LDA+U gives Cd₄S₂SeTe [#160] a volume of 27 Å³ per atom.
GGA-PBEsol predicts that LiAgAt₂ [#156] has a volume of 36 Å³ per atom.
SG4 gives ZnTiN2 [I-42d] (+3% biaxial strain in the (001) plane) a volume of 12 Å³ per atom.
optB86b-vdW predicts that MgAlGaSnAs₄ [#82] has a volume of 26 Å³ per atom.
GGA-PBEsol predicts that ordered Ta₀.₅Nb₀.₅Co₃ [#225] ((110) biaxial strain, ε = +1%) has a volume of 12 Å³ per atom.
LDA predicts that AlB2-type MnB₂ [#191] has a volume of 7 Å³ per atom. Experiment gives MnB2 (P6/mmm) a volume of 7.93 Å³/atom (diffraction).
LDA gives Sc₂TiN₂ [#71] a volume of 12 Å³ per atom.
MACE-MPA-0 (machine-learned potential) gives SnGeSeTe [#99] (at 4.5 GPa) a volume of 26 Å³ per atom.